Calculated properties

Calculations on the potassium palladium telluride K6PdTe2 (Immm, orthorhombic) with r2SCAN+rVV10 yield a lowest optical vibration of 49 cm⁻¹ and a highest vibration at Γ, with the longitudinal shift of 139 cm⁻¹. Calculations on colquiriite lithium calcium aluminium fluoride with r2SCAN+rVV10 yield an energy of formation of -3.90 eV per atom. With r2SCAN, of the electrons alone, we obtain for tetragonal bismuth(III) oxybromide a birefringence of 0.369 and a refractive index of 2.457. In experiments on BiOBr (layered BiOBr, P4/nmm), the refractive index is 2.2 (nanostructure, at 1550 nm, in the basal plane, spectral ellipsometry). Calculations on ScCoH4 (Cmcm) with r2SCAN yield a net moment of 0.00 μB per atom.